First-principles data

HfN4Ti2Zr (Pmmm, orthorhombic), (010) plane strained biaxially by -0.8% | MACE-MPA-0 (machine-learned potential) | volume 10.8 Å³/atom
Cu2GaInO4 (Pnnm, orthorhombic), (100) plane strained biaxially by -1% | BLYP | volume 13.4 Å³/atom
CdHgSe2 (P3m1, trigonal) | DFT-PBEsol | volume 28.6 Å³/atom
Ni2SSe (P3m1, trigonal) | SevenNet-0 (machine-learned potential) | volume 16.9 Å³/atom
HfO8Zr3 (I-42m, tetragonal) | DFT-PBEsol | volume 11.0 Å³/atom
Ga4InP4Sb (R3m, rhombohedral) | DFT-PBEsol | volume 22.7 Å³/atom
cementite (CFe3) | DFT-r2SCAN | volume 9.6 Å³/atom; vs experiment: volume = 9.68 Å³/atom (160 K, diffraction)
Ga2SeTe (R3m, rhombohedral), (0001) plane strained biaxially by +2% | PBE+D3(BJ) | volume 27.8 Å³/atom
InSbSe2Te (R3m) | PBE+D3(BJ) | volume 27.4 Å³/atom
GaBAsSb (R3m) | revPBE | volume 21.3 Å³/atom
MnP-type PdSi (Pnma) | PET-OMAD-S (machine-learned potential) | volume 14.5 Å³/atom; vs experiment: volume = 14.51 Å³/atom (diffraction)
BaO6SrZr2 (Cmmm, orthorhombic) | DFT-PBEsol | volume 14.2 Å³/atom
Ge3Pb2Si (Cm, monoclinic) | PET-OMat-S (machine-learned potential) | volume 29.3 Å³/atom
As6BGa5 (P3m1, trigonal), (10-10) plane strained biaxially by +3% | SevenNet-l3i5 (machine-learned potential) | volume 22.8 Å³/atom
AgAl3Cu (P3m1, trigonal) | EAM (force field) | volume 17.2 Å³/atom
Au4EuSi2 (P4_2/mmc, tetragonal) | PBE+U | volume 19.5 Å³/atom
Cu3Au-type MnNi3 | MEAM (force field) | volume 11.3 Å³/atom; vs experiment: volume = 11.60 Å³/atom (diffraction)
AlAsCo2La2 (P4mm, tetragonal) | DFT-PBE | volume 21.1 Å³/atom
Co3Zn2O8 (P63mc), +1% biaxial strain in the (0001) plane | DFT-PBEsol | volume 9.8 Å³/atom
Sr3HfTi2O9 (P4/mmm), -1.2% uniaxial strain along [001] | DFT-PBEsol | volume 12.4 Å³/atom
Bi2O3 (R-3c, rhombohedral) | DFT-PBE | volume 16.9 Å³/atom; vs experiment: Bi2O3 (P-421c): volume = 16.88 Å³/atom (diffraction)
H2Na2OS (Pm, monoclinic), -0.8% axial strain in the [001] direction | DFT-PBEsol | volume 13.8 Å³/atom
Bi2Te3 (R-3m, rhombohedral) | GFN1-xTB (tight binding) | volume 30.3 Å³/atom; vs experiment: volume = 33.95 Å³/atom (diffraction)
Se3Cl2 (P21/c), +2.4% uniaxial strain along [100] | PBE+D3(BJ) | volume 26.2 Å³/atom
S4Se2Sn3 (P-3m1, trigonal), P-3m1 chemical order, 17% hetero-pairs | PET-MAD-S 1.6+D3(BJ) (machine-learned potential) | volume 23.9 Å³/atom
KNbO6SrW (F-43m, cubic) | DFT-PBE | volume 13.0 Å³/atom
B2 TiZn | SevenNet-l3i5 (machine-learned potential) | volume 15.6 Å³/atom
GeO8Ti3 (Pm, monoclinic), -1% axial strain in the [010] direction | PET-OMAD-S (machine-learned potential) | volume 16.0 Å³/atom
CoCu2Pt (R3m, rhombohedral) | optB88-vdW | volume 12.9 Å³/atom
Cd2S4SeZn3 (R3m, rhombohedral) | DFT-r2SCAN | volume 22.5 Å³/atom
MoS4W (P-6m2, hexagonal) | DFT (LDA) | volume 17.0 Å³/atom
HfNb3S8 (Cmmm, orthorhombic) | DFT-PBE | volume 21.0 Å³/atom